Simulation summary

Q: What does r2SCAN meta-GGA give for WReO6 (space group P4/mmm) (remark: doubtful)?
A: The N(E) within ~0.4 eV of EF is 0.167 states/eV per atom.

Q: What does DFT (PBE) give for a sheet of Hf2TaS2Se4 (+0.75% in-plane biaxial strain)?
A: The work function Φ is 5.04 eV.

Q: What does HSE06@PBE give for Bi2WO6 (space group Aea2) ([001] axis strained uniaxially by +0.8%)?
A: The calculated smallest direct gap is 3.445 eV.

Task: estimate the r2SCAN meta-GGA result for PtNiSi (space group F-43m).
Answer: lowest zone-centre optic mode frequency (negative when imaginary) 185.5 cm⁻¹

When unstrained CrO3 (Ama2) is measured, the volume is 14.71 Å³/atom (diffraction).
Q: What does PET-MAD-S 1.6+D3(BJ) (machine-learned potential) give for CrO3 (space group Ama2) (biaxial ε∥ = -0.8%, (010) plane)?
A: The cell volume per atom is 13.8 Å^3/atom.

Task: estimate the DFT (PBE) result for Ca2BiNbO6 (space group P4/mmm).
Answer: cell volume per atom 15.1 Å^3/atom

Task: estimate the HSE06@PBE result for GaAlN2 (space group Cm) (-3.6% biaxial strain in the (100) plane, other dimensions held).
Answer: calculated smallest direct gap 4.579 eV

Task: estimate the PBE+D3 result for In2TeSe (space group R3m).
Answer: cell volume per atom 33.3 Å^3/atom

Task: estimate the PBE+U result for Ag6Ti2CrF18 (space group P-3m1).
Answer: cell volume per atom 15.8 Å^3/atom

Task: estimate the DFT (PBE) result for LiPrTl2 (space group R-3m) (-3.6% biaxial strain in the (10-10) plane).
Answer: cell volume per atom 25.6 Å^3/atom

Q: What does PET-OMat-S (machine-learned potential) give for MnCdC2O6 (space group R-3)?
A: The VRH shear modulus G is 37.31 GPa, the Hill Young's modulus EH is 98.54 GPa, the second-order elastic constant C11 is 177.0 GPa, the second-order elastic constant C12 is 82.01 GPa, the second-order elastic constant C13 is 64.35 GPa and the second-order elastic constant C33 is 97.06 GPa.

Task: estimate the MACE-MPA-0 (machine-learned potential) result for MnFe2Co2 (space group Fmmm) (+2.25% biaxial strain in the (001) plane) (remark: doubtful: it relaxed to a cell whose proportions differ from the given one's by over 8%).
Answer: E_strain 8.036 meV/atom and mean in-plane stress σ∥ (positive = tensile) 4.797 GPa

Q: What does DFT (PBEsol) give for CeHf3Si4 (space group Pm) ([100] axis strained uniaxially by -0.5%) (remark: doubtful)?
A: The N(E) within ~0.2 eV of EF is 0.654 states/eV per atom.

Q: What does DFT-LDA give for PbZnS2 (space group Cm) (biaxial ε∥ = +0.75%, (010) plane)?
A: The CBM effective mass is 0.20 m_0.

Q: What does r2SCAN meta-GGA give for Ba2SnRuO6 (space group Fm-3m)?
A: The calculated electronic band gap is 0.00 eV.

Task: estimate the rev-vdW-DF2 result for Ru3Mo (space group Pmmm).
Answer: cell volume per atom 14.1 Å^3/atom

When Al0.5Ga1.5O3 (alloy, monoclinic beta, C2/m) is measured, the band gap is 5.15 eV (film, XPS energy loss onset).
Task: estimate the HSE06@PBE result for Ga3AlO6 (space group Cm) (at 7.5 GPa).
Answer: calculated electronic band gap 4.52 eV

Task: estimate the HSEsol result for ordered Ta0.2Nb0.8P (space group P-6m2) (remark: doubtful: the step to a band edge, which was taken from another method's bands, may not hold here).
Answer: calculated electronic band gap 0.00 eV

Q: What does r²SCAN+SOC give for Pb2Ga2Te5 (space group P-3m1) (remark: doubtful: it includes the strain energy of another functional's geometry)?
A: The formation energy per atom is -0.22 eV/atom.

Task: estimate the DFT (PBE) result for SrIn2Ag (space group P4/mmm) ([100] axis strained uniaxially by -1.5%).
Answer: cell volume per atom 26.6 Å^3/atom

In the lab, ZrC (Fm-3m) shows a zone-centre TO phonon of 13 THz (zone-centre optical mode, TO and LO not distinguished).
Task: estimate the DFT (PBEsol) result for rock salt ZrC (space group Fm-3m) (remark: without LO-TO splitting).
Answer: maximum zone-center phonon frequency (no LO-TO splitting) 443 cm⁻¹

Q: What does GW (G0W0 from PBE) give for Ge3Si (space group R3m) (+3.6% shear strain between [0001] and [11-20])?
A: The calculated electronic band gap is 0.66 eV.

Task: estimate the optB86b-vdW result for RuNi2Si6 (space group Immm).
Answer: cell volume per atom 13.8 Å^3/atom

Measurements on ZrSe2 (P-3m1) find a smallest direct gap of 1.61 eV.
Task: estimate the B3PW91 result for ZrSe2 (space group P4_2/nmc).
Answer: calculated smallest direct gap 1.623 eV